{"compound": "Ni2RuSi6", "space_group": "I4/mmm", "method": "DFT (PBE)", "lattice parameter a [angstrom]": 3.892, "c lattice constant [angstrom]": 16.59, "calculated density [g/cc]": 5.111, "mean nearest-neighbour distance [angstrom]": 2.372, "minimum interatomic distance [angstrom]": 2.332}
{"compound": "Y4As2S3", "space_group": "P-6m2", "system": "Hf_Y (10-fold site), site fraction 1/12", "method": "DFT (PBEsol)", "lattice parameter a [angstrom]": 8.115, "c lattice constant [angstrom]": 3.806, "⟨dNN⟩ (dopant site, 2-fold coordination) [angstrom]": 2.463, "per-atom volume change ΔV/V0 [%]": -1.891}
{"compound": "TiHf2S3Se3", "space_group": "P3m1", "system": "As_S (site 3 of 3), site fraction 1/12", "method": "PBE+D3(BJ)", "lattice parameter a [angstrom]": 3.597, "c lattice constant [angstrom]": 17.45, "⟨dNN⟩ (dopant site, 3-fold coordination) [angstrom]": 2.534, "per-atom volume change ΔV/V0 [%]": -0.263}
{"compound": "silicon carbide", "space_group": "P63mc", "system": "B_C (site 1 of 2), +4.5% equibiaxial strain parallel to (0001), B doping level 6.25%", "method": "DFT (PBE)", "lattice parameter a [angstrom]": 3.233, "c lattice constant [angstrom]": 10.12, "⟨dNN⟩ (dopant site, 4-fold coordination) [angstrom]": 1.994, "per-atom volume change ΔV/V0 [%]": 0.660}
{"compound": "molybdenum dinitride", "space_group": "P63/mmc", "method": "DFT (PBEsol)", "lattice parameter a [angstrom]": 2.888, "c lattice constant [angstrom]": 7.702}
{"compound": "δ-titanium hydride", "observed": "a = 4.475 Å (cubic, 300 K), density 3.738 g/cm³ (fcc, X-ray density)", "method": "DFT (r2SCAN)", "lattice parameter a [angstrom]": 4.409, "calculated density [g/cc]": 3.865, "mean nearest-neighbour distance [angstrom]": 1.909, "minimum interatomic distance [angstrom]": 1.909}
{"compound": "ZnGeCl6", "system": "sheet", "method": "DFT (PBE)", "lattice parameter a [angstrom]": 6.172, "thickness between the outermost atoms [angstrom]": 2.726}
{"compound": "Si5C4Ge", "space_group": "Cm", "method": "DFT (r2SCAN)", "lattice parameter a [angstrom]": 10.77, "b [angstrom]": 3.172, "c lattice constant [angstrom]": 8.001}
{"compound": "indium fluoride", "space_group": "R-3c", "system": "Sn_In, 25% Sn doping", "method": "DFT (r2SCAN)", "remark": "doubtful", "lattice parameter a [angstrom]": 5.402, "c lattice constant [angstrom]": 14.67, "per-atom volume change ΔV/V0 [%]": 4.487}
{"compound": "ordered Hf0.125Zr0.875N", "space_group": "C2/m", "system": "C_N (site 3 of 3), 6.25% C doping", "method": "DFT (PBE)", "lattice parameter a [angstrom]": 11.27, "b [angstrom]": 6.504, "c lattice constant [angstrom]": 5.625, "⟨dNN⟩ (dopant site, 6-fold coordination) [angstrom]": 2.285, "per-atom volume change ΔV/V0 [%]": 0.511}
{"compound": "CdSiN2", "space_group": "R3m", "method": "DFT (PBE)", "lattice parameter a [angstrom]": 3.169, "c lattice constant [angstrom]": 17.31, "calculated density [g/cc]": 5.575, "mean nearest-neighbour distance [angstrom]": 1.846, "minimum interatomic distance [angstrom]": 1.636}
{"compound": "ordered MgSe0.5Te0.5", "space_group": "Pmn21", "system": "Sb_Te, site fraction 1/8", "method": "DFT (r2SCAN)", "lattice parameter a [angstrom]": 4.302, "b [angstrom]": 7.733, "c lattice constant [angstrom]": 7.145, "⟨dNN⟩ (dopant site, 4-fold coordination) [angstrom]": 2.807, "per-atom volume change ΔV/V0 [%]": 0.000}
{"compound": "Al2MgSi2", "system": "(11-20) thin film, ~8 Å thick, indexed on the ordered crystal's axes", "method": "DFT (PBEsol)", "lattice parameter a [angstrom]": 6.589, "b [angstrom]": 7.035, "mean nearest-neighbour distance [angstrom]": 2.540, "thickness between the outermost atoms [angstrom]": 6.505}
{"compound": "potassium sulphide", "space_group": "Fm-3m", "system": "Cl_S, site fraction 1/8", "method": "DFT (r2SCAN)", "lattice parameter a [angstrom]": 7.481, "⟨dNN⟩ (dopant site, 8-fold coordination) [angstrom]": 3.375, "per-atom volume change ΔV/V0 [%]": 2.952}
{"compound": "Al7As4Sb3", "space_group": "R3m", "system": "Te_Sb (site 1 of 3), site fraction 1/9", "method": "DFT (PBE)", "lattice parameter a [angstrom]": 4.214, "c lattice constant [angstrom]": 72.02, "⟨dNN⟩ (dopant site, 4-fold coordination) [angstrom]": 2.737, "per-atom volume change ΔV/V0 [%]": 0.243}
{"compound": "indium bismuthide", "space_group": "P4/nmm", "observed": "a = 5.01 Å (tetragonal P4/nmm, powder XRD refinement)", "method": "DFT (PBEsol)", "lattice parameter a [angstrom]": 4.893, "c lattice constant [angstrom]": 4.881}
{"compound": "AlGa3InAs5", "space_group": "Imm2", "method": "DFT (PBEsol)", "lattice parameter a [angstrom]": 4.067, "b [angstrom]": 4.067, "c lattice constant [angstrom]": 28.76, "calculated density [g/cc]": 5.065, "mean nearest-neighbour distance [angstrom]": 2.476, "minimum interatomic distance [angstrom]": 2.458}
{"compound": "CdI2-type hafnium diselenide", "system": "Bi_Se, site fraction 1/18", "method": "r2SCAN+D3(BJ)", "lattice parameter a [angstrom]": 3.747, "c lattice constant [angstrom]": 6.284, "⟨dNN⟩ (dopant site, 3-fold coordination) [angstrom]": 2.991, "per-atom volume change ΔV/V0 [%]": 0.929}
{"compound": "rubidium nickel chloride", "space_group": "P63/mmc", "system": "Cu_Ni, site fraction 1/6", "method": "DFT (PBEsol)", "lattice parameter a [angstrom]": 6.876, "c lattice constant [angstrom]": 5.832, "⟨dNN⟩ (dopant site, 6-fold coordination) [angstrom]": 2.423, "per-atom volume change ΔV/V0 [%]": 0.460}
{"compound": "Al3Ga3P2As4", "space_group": "P3m1", "system": "Ti_Ga (site 3 of 3), site fraction 1/9", "method": "DFT (PBEsol)", "lattice parameter a [angstrom]": 3.970, "c lattice constant [angstrom]": 19.39, "⟨dNN⟩ (dopant site, 4-fold coordination) [angstrom]": 2.440, "per-atom volume change ΔV/V0 [%]": 0.544}
{"compound": "Ni2GaSb", "space_group": "Pmn21", "method": "DFT (PBEsol)", "lattice parameter a [angstrom]": 3.665, "b [angstrom]": 5.519, "c lattice constant [angstrom]": 5.834, "calculated density [g/cc]": 8.694, "mean nearest-neighbour distance [angstrom]": 2.421, "minimum interatomic distance [angstrom]": 2.382}
{"compound": "Zn3CrAs2Cl2", "space_group": "Cmm2", "method": "DFT (PBEsol)", "lattice parameter a [angstrom]": 8.017, "b [angstrom]": 8.839, "c lattice constant [angstrom]": 4.430}
{"compound": "θ-Al2O3", "space_group": "C2/m", "system": "Ga substituting for Al (4-fold site), 1 in 12", "method": "DFT-LDA", "lattice parameter a [angstrom]": 11.75, "b [angstrom]": 2.906, "c lattice constant [angstrom]": 5.612, "⟨dNN⟩ (dopant site, 4-fold coordination) [angstrom]": 1.822, "per-atom volume change ΔV/V0 [%]": 0.790}
{"compound": "GaBAs2", "space_group": "P-4m2", "method": "DFT (PBE)", "lattice parameter a [angstrom]": 3.696, "c lattice constant [angstrom]": 5.446}
{"compound": "MoSnS2Se2", "space_group": "Cm", "method": "PBE+D3(BJ)", "lattice parameter a [angstrom]": 11.84, "b [angstrom]": 3.331, "c lattice constant [angstrom]": 6.509, "calculated density [g/cc]": 5.768, "mean nearest-neighbour distance [angstrom]": 2.495, "conventional-cell β [deg]": 101.7}
{"compound": "ZrHfSi2O8", "space_group": "I-4", "method": "DFT (PBEsol)", "lattice parameter a [angstrom]": 4.726, "c lattice constant [angstrom]": 10.41}
{"compound": "Ta6C2N", "space_group": "P312", "method": "DFT (r2SCAN)", "lattice parameter a [angstrom]": 5.360, "c lattice constant [angstrom]": 4.920}
{"compound": "ordered Mg0.75Zn0.25O", "space_group": "Pm-3m", "system": "In_Zn, site fraction 1/4", "method": "DFT (PBE)", "lattice parameter a [angstrom]": 4.333, "⟨dNN⟩ (dopant site, 6-fold coordination) [angstrom]": 2.226, "per-atom volume change ΔV/V0 [%]": 4.337}
{"compound": "Si2CGe", "space_group": "P-4m2", "system": "B substituting for C, 12.5% B", "method": "DFT (r2SCAN)", "lattice parameter a [angstrom]": 3.441, "c lattice constant [angstrom]": 5.133, "⟨dNN⟩ (dopant site, 4-fold coordination) [angstrom]": 2.058, "per-atom volume change ΔV/V0 [%]": 0.790}
{"compound": "CuAuTi2Si4", "space_group": "P-4m2", "system": "Ta_Ti, site fraction 1/8", "method": "DFT (PBEsol)", "lattice parameter a [angstrom]": 3.619, "c lattice constant [angstrom]": 8.696, "⟨dNN⟩ (dopant site, 12-fold coordination) [angstrom]": 2.787, "per-atom volume change ΔV/V0 [%]": 0.424}
{"compound": "NaHFCl", "space_group": "R3m", "method": "DFT (PBE)", "lattice parameter a [angstrom]": 4.074, "c lattice constant [angstrom]": 15.93, "calculated density [g/cc]": 1.707, "mean nearest-neighbour distance [angstrom]": 1.604, "minimum interatomic distance [angstrom]": 1.019}
{"compound": "InGaSe2", "space_group": "R3m", "system": "Sb substituting for Se (next to 3 In), 7.14% Sb", "method": "PBE+D3(BJ)", "lattice parameter a [angstrom]": 3.939, "c lattice constant [angstrom]": 23.96, "⟨dNN⟩ (dopant site, 3-fold coordination) [angstrom]": 2.758, "per-atom volume change ΔV/V0 [%]": 0.736}